DFT results

Compound; Symmetry; System; lab value; Functional; Remark; Result
Mn2N; P63/mmc; at 4 GPa; -; TM; -; atomic volume 8.6 Å^3/atom
Cu1 In1 O3 S1 Sr2; P4/nmm; -; -; SevenNet-0 (machine-learned potential); -; formation energy per atom -1.83 eV atom⁻¹
Ag1 Au1 Y1; Cmcm; -; -; GGA-PBEsol; -; formation energy per atom -0.64 eV atom⁻¹
Ge1 Hf1 N4 Sn2; Cm; -; -; r²SCAN; -; me* 0.50 m₀
Ca6 O1 Si2; Fm-3m; -; -; SevenNet-l3i5 (machine-learned potential); -; "polycrystalline longitudinal sound velocity 5.815 km s⁻¹; transverse acoustic velocity vT in polycrystalline form 3.388 km s⁻¹; θD from elastic constants 386.2 K"
In7 N3 Sb4; R3; 4 GPa; -; LDA; -; atomic volume 22.7 Å^3/atom
Al1 Te1; Fm-3m; uniaxially strained by +1.5% along [001]; -; MS-PBEl; -; calculated electronic band gap 0.00 eV
In1 Se2 Tl1; R3m; -; In1 Se2 Tl1 (I4/mcm): volume 27.77 Å³/atom (diffraction); LAK; -; atomic volume 29.1 Å^3/atom
S3 Ti1; Cmcm; -; S3 Ti1 (P21/m): volume 18.12 Å³/atom (293 K, diffraction); GFN1-xTB (tight binding); doubtful: it relaxed to a cell whose proportions differ from the given one's by over 8%; atomic volume 16.2 Å^3/atom
Cu3 Nb4; P6/mmm; -; -; HSE; -; DOS near EF (about ±0.2 eV) 0.682 states/eV per atom
ilmenite-type CaSnO₃; -; biaxially strained by -1% in the (0001) plane; unstrained CaSnO3 (R-3): volume 13.29 Å³/atom (diffraction); rigid-ion Morse (force field); -; atomic volume 13.2 Å^3/atom
InAgSn8; C222; -; -; HSE; -; formation energy per atom 0.14 eV atom⁻¹
Ge5 Si3 Zr4; Cm; -; -; GGA-PBEsol; -; atomic volume 17.2 Å^3/atom
Cl2 Li4 O1; I4/mmm; -; -; r2SCAN+D3(BJ)-ATM; -; atomic volume 12.9 Å^3/atom
Ga2 N2 V5 Zr1; Amm2; -; -; HSE; -; DOS near EF (about ±0.2 eV) 0.374 states/eV per atom
pyrite-type PtBi2; Pa-3; -; -; LDA; -; DOS near EF (about ±0.4 eV) 0.371 states/eV per atom
C1 Ge2 Si2 Sn1; I-4m2; -; -; GGA-PBEsol; -; minimum optical phonon frequency ω_min at the Γ point (imaginary modes negative) 41.73 cm^-1
Ag3 Cu1; I4/mmm; lattice fixed to that of Pd₃Cu; -; r²SCAN; -; "DOS near EF (about ±0.2 eV) 0.246 states/eV per atom; mean Fermi velocity ⟨vF⟩ 13.64 10⁵ m/s; direction-averaged ωp 9.484 eV; ab-plane unscreened plasma frequency 9.389 eV; ħω_p,c 9.672 eV; directionally averaged resistivity–mean free path product 7.835 10⁻¹⁶ Ω m²"
B1 SrO; -; -; band gap 5.8 eV; HSE; -; calculated electronic band gap 4.77 eV
Au4 Bi1 In4 Sb3; P-43m; lattice fixed to that of In₄Ni₄BiSb₃; -; HSE; -; calculated electronic band gap 0.00 eV
Ca1 O1; P4₂/mnm; -; -; r²SCAN; -; minimum optical phonon frequency ω_min at the Γ point (imaginary modes negative) 73.07 cm^-1
Be2 Mg2 Se3 Te1; R3m; uniaxially strained by -1% along [1-100]; -; MACE-MPA-0 (machine-learned potential); -; "strain energy Es 0.409 meV/atom; uniaxial stress (tension positive) -0.560 GPa"
Cd1 In2 Pt9; P-3m1; -; -; r²SCAN; -; formation energy per atom -0.37 eV atom⁻¹
Au1 Ir1 Mo1 V1; Pmmm; -; -; MS-PBEl; -; atomic volume 14.6 Å^3/atom
Ni1 Ta2 V3; R-3m; -; -; r²SCAN; -; minimum optical phonon frequency ω_min at the Γ point (imaginary modes negative) 129.3 cm^-1
Ba1 Cd1 Ga1 Pd1; R3m; lattice fixed to that of BaPdInGa; -; LDA; -; "DOS near EF (about ±0.2 eV) 0.614 states/eV per atom; mean Fermi velocity ⟨vF⟩ 4.959 10⁵ m/s"
Ca2MnO3; P-3m1; -; -; r²SCAN; -; formation energy per atom -2.75 eV atom⁻¹
Hf2In2N; R-3m; -; -; GGA-PBEsol; -; formation energy per atom -0.88 eV atom⁻¹
C1 Hf3 N3 Nb1; I4mm; -; -; r²SCAN; -; DOS near EF (about ±0.2 eV) 0.258 states/eV per atom
As4 Cd1 Ga2 Ge1; I-42m; -; -; MACE-MPA-0 (machine-learned potential); -; formation energy per atom -0.21 eV atom⁻¹
CdAs2; I4122; -; -; GGA-PBEsol; -; "C44 31.63 GPa; νH 0.305"
Ge1 Li1 N1 O1; Pmmn; -; -; AFQMC; -; cohesive energy Ec 4.452 eV atom⁻¹